Simulation summary

trigonal trigermanium tetranitride [P31c, trigonal] was studied in PBEsol0, where its calculated smallest direct gap equals 4.574 eV.

Within GFN1-xTB (tight binding), tetragonal platinous sulfide [P42/m, tetragonal] (+1.5% biaxial strain in the (001) plane) is found to have an energy relative to the unstrained cell of 3.493 meV/atom and a mean in-plane stress, positive in tension of 2.048 GPa.

orthorhombic dititanium carbide [Pbcn, orthorhombic] was studied in rMS-RPBEl, where its density of states within about 0.4 eV of the Fermi level equals 0.742 states/eV per atom.

Te [P3121] (+1% uniaxial strain along [0001], other dimensions held) was studied in PBEsol+D3(BJ) (remark: doubtful: it relaxed to a cell whose proportions differ from the given one's by over 8%), where its calculated band gap equals 0.00 eV. In the lab, unstrained Te (P3121) shows a band gap of 0.33 eV (0 K).

cubic Ti5Pt3 [Im-3m, cubic] was studied in PET-OMAD-S (machine-learned potential), where its bulk modulus equals 168 GPa.

tetragonal ordered Ba0.75Ca0.25 [P4/mmm, tetragonal] was studied in r2SCAN, where its density equals 3.149 g/cm³, its mean distance to the nearest neighbour equals 4.224 Å, its lattice constant a equals 5.021 Å, its lattice constant c equals 9.456 Å and its mean distance from the Ca site to its 8 nearest neighbours equals 4.182 Å.

tetragonal Cu2IrGa [P4/mmm, tetragonal] was studied in PET-OMAD-S (machine-learned potential), where its shear modulus (Hill average) equals 72.56 GPa, its Young's modulus (Hill average) equals 193.5 GPa, its elastic constant C11 equals 268.3 GPa, its elastic constant C12 equals 187.4 GPa, its elastic constant C13 equals 144.6 GPa and its elastic constant C33 equals 259.9 GPa.

trigonal TiWC [P31m, trigonal] was studied in PET-OMAD-S (machine-learned potential), where its bulk modulus equals 247 GPa.

Within PBEsol, InGa4As2Sb3 [R3m] (-1.5% uniaxial strain along [0001]) is found to have a calculated band gap of 0.00 eV.

Within PBEsol, cubic Tl2VF6 [Fm-3m, cubic] is found to have a lowest optical phonon at the zone centre (negative if imaginary) of 16.74 cm⁻¹.

Within HSE06, L12 Fe3Ga [Pm-3m] is found to have a density of states within about 0.2 eV of the Fermi level of 0.518 states/eV per atom, a spin polarisation near the Fermi level of -50.94 % and a largest spin moment on one atom of 2.928 μB. Measurements on Fe3Ga (Fm-3m) find an ordered moment of 2.18 μB (for Fe, 298 K, site D).

Within LDA, tetragonal Rb2Cd2F4BrCl [I4mm, tetragonal] is found to have a volume of 21.9 Å³ per atom.

orthorhombic carborundum [Imm2, orthorhombic] (+1.5% biaxial strain in the (001) plane) was studied in GFN1-xTB (tight binding), where its volume equals 12.4 Å³ per atom. Experiment gives unstrained SiC (R3m) a volume of 10.33 Å³/atom (diffraction).

Within PBEsol, tetragonal Ta5W3 [P4/mmm, tetragonal] is found to have a density of states within about 0.2 eV of the Fermi level of 0.879 states/eV per atom.

Within MS1, CaFePtSi2 [I-4m2] is found to have a formation energy of -0.62 eV per atom.

Within PBEsol, cubic ZnPd2Cu [Fm-3m, cubic] (on the lattice of MgPd2Cu) is found to have a density of states within about 0.2 eV of the Fermi level of 0.184 states/eV per atom and a mean Fermi velocity of 9.138 10⁵ m/s.

Within LDA, rhombohedral thallium antimony ditelluride [R3m, rhombohedral] is found to have a lowest optical phonon at the zone centre (negative if imaginary) of 49.36 cm⁻¹.

half-Heusler TiPtGe (+3% biaxial strain in the (110) plane) was studied in N12-SX, where its calculated band gap equals 1.42 eV.

Within r2SCAN, SrNbO3 [R-3c] is found to have a density of 5.793 g/cm³, a mean distance to the nearest neighbour of 2.152 Å, a lattice constant a of 5.711 Å, a lattice constant c of 13.91 Å and a shortest distance from Nb to another atom of 2.025 Å.

Within HSE06+D3, tetragonal oxygen [P42/mnm, tetragonal] (at 1.5 GPa) (remark: doubtful: two programs disagree under rVV10) is found to have a lattice constant a of 4.326 Å, a mean distance to the nearest neighbour of 1.208 Å, a shortest distance from O to its first shell of neighbours of 1.208 Å, a longest distance from O to its first shell of neighbours of 1.208 Å and a change in volume of -17.88 %.

Within HSE06, rhombohedral CsCP [R3m, rhombohedral] (remark: doubtful) is found to have a hole mass (harmonic mean over directions) of 2.009 m_e.

Within r2SCAN, monoclinic CsAgAlF6 [C2, monoclinic] (on the lattice of RbAgAlF6) is found to have a density of states within about 0.2 eV of the Fermi level of 0.612 states/eV per atom.

Within PBEsol, orthorhombic NbMoB2 [Pmc21, orthorhombic] is found to have a phonon-limited resistivity at 300 K of 22.8 μΩ cm.

hexagonal IrGe2 [P6/mmm, hexagonal] was studied in HSE06, where its density of states within about 0.2 eV of the Fermi level equals 0.627 states/eV per atom and its energy relative to the Fm-3m structure equals 900.1 meV/atom.